Benchmark for K2Pb2Si2O7 (P-3)

Lattice constant a: calculated: PBE 5.739 Å | experiment: 5.63 Å (powder, X-ray diffraction)
Lattice constant c: calculated: PBE 7.842 Å | experiment: 7.59 Å (powder, X-ray diffraction)